1. V6CrGe in Pm-3, +2.4% uniaxial strain along [001]: r²SCAN volume per atom 13.2 Å³ per atom
2. Cs2KVI6 in Fm-3m: r²SCAN volume per atom 45.5 Å³ per atom
3. NbAuMg in P63/mmc, hexagonal: GGA-PBEsol volume per atom 17.2 Å³ per atom
4. TiPdAu in I4mm, tetragonal: r²SCAN volume per atom 16.0 Å³ per atom
5. CdHgS2 in R3m, rhombohedral, +1.5% isotropic strain within the (10-10) plane: Stillinger-Weber (force field) volume per atom 25.4 Å³ per atom
6. InAl3P3As in P3m1: r²SCAN volume per atom 22.3 Å³ per atom
7. Sc4SeTe2 in R-3m, rhombohedral, +0.5% isotropic strain within the (11-20) plane: PET-OMat-S (machine-learned potential) volume per atom 24.8 Å³ per atom
8. Ta6PdAu in P4/mmm: GGA-PBEsol volume per atom 17.2 Å³ per atom
9. Fr3HF2 in P-3m1, trigonal: GGA-PBEsol volume per atom 29.5 Å³ per atom
10. Ni3Cu2Al in C2/m: PET-OMat-S (machine-learned potential) volume per atom 11.4 Å³ per atom
11. Pb5Sn2S7 in C2/m, monoclinic, pressurized to 2 GPa: GGA-PBEsol volume per atom 24.4 Å³ per atom
12. Co2Ni9As in P4/mmm, tetragonal: PET-OMat-S (machine-learned potential) volume per atom 11.1 Å³ per atom
13. Ta5W3N6 in C2/m, monoclinic: PET-OMat-S (machine-learned potential) volume per atom 11.6 Å³ per atom
14. SrMgPd2Si2 in P-3m1, trigonal: r²SCAN volume per atom 19.4 Å³ per atom
15. Ag2YGaGeO6 in C2, monoclinic, pressurized to 1.5 GPa: r²SCAN volume per atom 13.9 Å³ per atom
16. Hf2V3Rh in R-3m: PET-OMAD-S (machine-learned potential) volume per atom 15.7 Å³ per atom
17. Sr2ZrO2Se2 in I4/mmm, tetragonal: GGA-PBEsol volume per atom 20.0 Å³ per atom
18. hexagonal diamond silicon, -2.4% isotropic strain within the (11-20) plane: r²SCAN volume per atom 19.4 Å³ per atom; vs experimental value: unstrained Si (Fd-3m): volume 20.02 Å³/atom (298 K, diffraction)
19. Ca4CuO5 in I4/m, tetragonal: r²SCAN volume per atom 13.0 Å³ per atom
20. NiRuAl3 in I4mm, tetragonal: GGA-PBEsol volume per atom 13.0 Å³ per atom
21. BiTe (bismuth monotelluride) in P63/mmc, hexagonal: PET-MAD-S 1.6 (machine-learned potential) volume per atom 42.0 Å³ per atom; vs experimental value: BiTe (P-3m1): volume 33.89 Å³/atom (diffraction)
22. TlUF6 in R-3, rhombohedral: HISS volume per atom 19.1 Å³ per atom
23. B2 TiRu in Pm-3m, -0.75% uniaxial strain along [111]: MACE-MPA-0 (machine-learned potential) volume per atom 14.5 Å³ per atom; vs experimental value: unstrained TiRu (Pm-3m): volume 14.47 Å³/atom (diffraction)
24. InB3N4 in Amm2, -0.75% biaxial strain in the (010) plane: GFN1-xTB (tight binding) (remark: doubtful: it relaxed to a cell whose proportions differ from the given one's by over 8%) volume per atom 11.8 Å³ per atom